Calculated properties

We ran hybrid DFT (HSE06) on Au4Ca4Bi3Sb (P-43m) and found that its ΔHf is -0.80 eV per atom. When rhombohedral LaCuGa2 (R-3m) is calculated with DFT (r2SCAN), the ΔHf is -0.55 eV per atom. We ran PET-OMAD-S+D3(BJ) (machine-learned potential) on monoclinic ordered Sr0.5Ca0.5Ag2S2 (C2/m) and found that its ΔHf is -0.99 eV per atom. When tetragonal NbNi2Al3 (P4/mmm) is calculated with PET-OMat-S (machine-learned potential), the ΔHf is -0.56 eV per atom. When monoclinic FrCs2K3Br6 (C2/m) is calculated with DFT-PBEsol, the ΔHf is -1.85 eV per atom. We ran DFT (LDA) on rhombohedral bismuth scandate (R3c) and found that its ΔHf is -2.58 eV per atom. When K2Sb2STe2Se (P1) is calculated with r2SCAN+SOC, the ΔHf is -0.70 eV per atom. When tetragonal BaLa2Ag3 (P4/mmm) is calculated with vdW-DF2, the ΔHf is -0.36 eV per atom. We ran BLYP on rhombohedral Sr2AuO2Br (R-3m) and found that its ΔHf is -2.21 eV per atom. When rhombohedral ordered BaS0.25Se0.75 (R-3m) is calculated with hybrid DFT (HSE06), the ΔHf is -2.30 eV per atom. When orthorhombic PtAuCuZn (Pmmm) is calculated with DFT (LDA), the ΔHf is -0.34 eV per atom. When tetragonal Ti2Ag (I4/mmm) is calculated with DFT (r2SCAN), the ΔHf is -0.05 eV per atom. As measured, it has a formation enthalpy of -6.901 kJ/mol (powder, direct synthesis calorimetry). When Co3PtSi8 (Pm-3m) is calculated with DFT-PBEsol, the ΔHf is -0.56 eV per atom. When Al2SnI6 (R3) is calculated with DFT (r2SCAN) (remark: doubtful: it includes the strain energy of another functional's geometry), the ΔHf is -0.79 eV per atom. When hexagonal Hf2TiN (P63/mmc) is calculated with DFT-PBEsol, the ΔHf is -0.91 eV per atom. We ran DFT (LDA) on monoclinic Cu2ZnSnS2TeSe (Cm) and found that its ΔHf is -0.39 eV per atom.